Within MS0, Zn4SSe2Te in Pmm2 (+1.2% [100]/[010] shear strain) is found to have a computed smallest direct gap of 1.491 eV. Within GGA-PBEsol, La2Rh in P-3m1 is found to have a computed band gap of 0.00 eV. Within LDA (VWN), Nb4CN in Cmmm is found to have an electronic DOS in a window of about ±0.2 eV centered on the Fermi energy of 0.662 states/eV per atom. Within WC, Hf2TiZr6Ag3 in Cmmm (+1.5% biaxial strain parallel to (001)) is found to have an electronic DOS in a window of about ±0.4 eV centered on the Fermi energy of 0.896 states/eV per atom. Experiment gives ScSi (Cmcm) at ambient pressure a band gap of 0 eV (metallic, no gap). Within HSEsol, CrB-type scandium monosilicide (external pressure of 7.5 GPa) is found to have a computed band gap of 0.00 eV. Co4Mn3Fe in Im-3m was studied in GGA-PBEsol, where its electronic DOS in a window of about ±0.4 eV centered on the Fermi energy equals 0.796 states/eV per atom, its electron spin polarization in an energy window around EF equals 57.64 %, its G_VRH equals 114.4 GPa, its Young's modulus (Voigt–Reuss–Hill average) equals 293.0 GPa, its max. Γ phonon freq. (computed cell) equals 321.4 cm^-1 and its maximum spin magnetic moment on a single atom equals 2.845 μ_B. Within PET-MAD-S 1.6 (machine-learned potential), RaSr2Se3 in P-3m1 is found to have a c44 of 32.51 GPa, a Voigt-Reuss-Hill Poisson ratio ν_VRH of 0.237, a longitudinal wave velocity of the polycrystalline aggregate of 3.757 km/s, an aggregate shear-wave velocity VS of 2.206 km/s and a θD from elastic constants of 225.2 K. silver phosphide (Ag3P) in Pmmn was studied in r²SCAN, where its crystal density equals 8.657 g/cm^3, its average nearest-neighbor distance ⟨dNN⟩ equals 2.797 Å, its lattice parameter along the a axis equals 4.647 Å, its lattice parameter b equals 5.705 Å, its unit-cell parameter c equals 5.130 Å and its average nearest-neighbor distance at the 12-coordinate P site equals 2.884 Å. Within r²SCAN, Rb2NaInF6 in I4/m (remark: doubtful) is found to have a lowest zone-center optical phonon frequency (negative if imaginary) of 44.92 cm^-1, a relative permittivity εr (electronic contribution, averaged over directions) of 2.091 and a static refractive index n(0) averaged over directions of 1.446. Within PBEsol+SOC, Li3Tl in Fm-3m is found to have an electronic DOS in a window of about ±0.2 eV centered on the Fermi energy of 0.392 states/eV per atom and a ⟨vF⟩ of 7.913 10⁵ m/s. HfTi3Ga4Sb4 in I4mm was studied in vdW-DF-cx (remark: doubtful: it includes the strain energy of another functional's geometry), where its formation energy equals -0.36 eV/atom. Within MACE-MPA-0 (machine-learned potential), CaZn4O5 in C2/m is found to have a lowest zone-center optical phonon frequency (negative if imaginary) of 53.86 cm^-1. Within PET-OMAD-S (machine-learned potential), Al2PBi in I-42d is found to have a G_VRH of 29.46 GPa, a Young's modulus (Voigt–Reuss–Hill average) of 75.71 GPa, a c11 of 85.27 GPa, a c12 of 42.98 GPa, a c13 of 46.72 GPa and a c33 of 84.93 GPa. VTaC in P21/m (on the lattice of TiTaC) was studied in r²SCAN, where its electron-phonon coupling parameter equals 0.228 and its electron mean free path at room temperature equals 8.143 nm. Within HSE, NaCaBN2 in I-4m2 is found to have a mean atomic volume of 17.8 Å³ per atom. AlInB2PAs3 in Cm was studied in MACE-MPA-0+D3(BJ) (machine-learned potential), where its aggregate shear-wave velocity VS equals 2.484 km/s and its θD from elastic constants equals 314.1 K. Sc2ZnAl in P4/mmm (+2% biaxial strain parallel to (110)) was studied in r²SCAN (remark: without LO-TO splitting), where its ω_max(Γ) equals 271 cm^-1. Within TM, Mo4GeSn3 in P-43m is found to have a formation energy of 1.62 eV/atom. Within GGA-PBEsol, Sc3In2GaN6 in Amm2 is found to have a hole eff. mass (directional harmonic avg.) of 0.620 m₀. Within GGA-PBEsol, AgZn2GaS4 in I-42m is found to have a formation energy of -0.67 eV/atom. In the lab, SiO2 (C2221) at ambient pressure shows a volume of 15.08 Å³/atom (diffraction). Within PET-OMAD-S (machine-learned potential), silica (SiO2) in C222_1 (external pressure of 2 GPa) is found to have a mean atomic volume of 13.9 Å³ per atom. Ag3BiTe4 in C2/m was studied in MACE-MPA-0 (machine-learned potential), where its formation energy equals -0.10 eV/atom. Sc2GeTe in R-3m was studied in GGA-PBEsol, where its intraband plasma frequency ωp (E ∥ c) equals 2.618 eV, its ⟨ρλ⟩ (orientational average) equals 38.57 10⁻¹⁶ Ω m², its in-plane ρλ product equals 36.41 10⁻¹⁶ Ω m², its ρλ product along [001] equals 43.76 10⁻¹⁶ Ω m², its total-energy difference E − E_P63/mmc equals 21.56 meV/atom and its Voigt-Reuss-Hill Poisson ratio ν_VRH equals 0.262. In the lab, La2S3 (phase not stated) shows a formation enthalpy of -306.8 kcal/mol (298 K). lanthanum sesquisulfide (La2S3) in C2/m was studied in GGA-PBEsol, where its formation energy equals -2.09 eV/atom. CsPbBr3 in R-3c was studied in r²SCAN, where its computed band gap equals 2.29 eV. Within HISS, Ca2CoPt3 in R-3m (remark: not the ground state) is found to have a mean atomic volume of 18.3 Å³ per atom. Within HSE, Al6GaP3As4 in R3m is found to have a computed smallest direct gap of 2.471 eV. zinc-blende GaSb in F-43m (+1.5% biaxial strain in the (110) plane) was studied in LDA, where its mean atomic volume equals 28.4 Å³ per atom. SrLaAuGa in F-43m was studied in PET-OMat-S (machine-learned potential) (remark: without LO-TO splitting), where its ω_max(Γ) equals 128 cm^-1. CuGePTe in R3m was studied in HSEsol, where its mean atomic volume equals 22.4 Å³ per atom. Within r2SCAN+D3(BJ), O1-nickel dioxide (uniaxial strain ∥ [1-100]: +1.5%) is found to have an energy difference ΔE with respect to the unstrained lattice of 2.281 meV/atom and a σ_uniaxial (tensile > 0) of 5.242 GPa. NaAgGa2O4 in R-3m (1/1 SL) was studied in LDA, where its formation energy equals -1.66 eV/atom.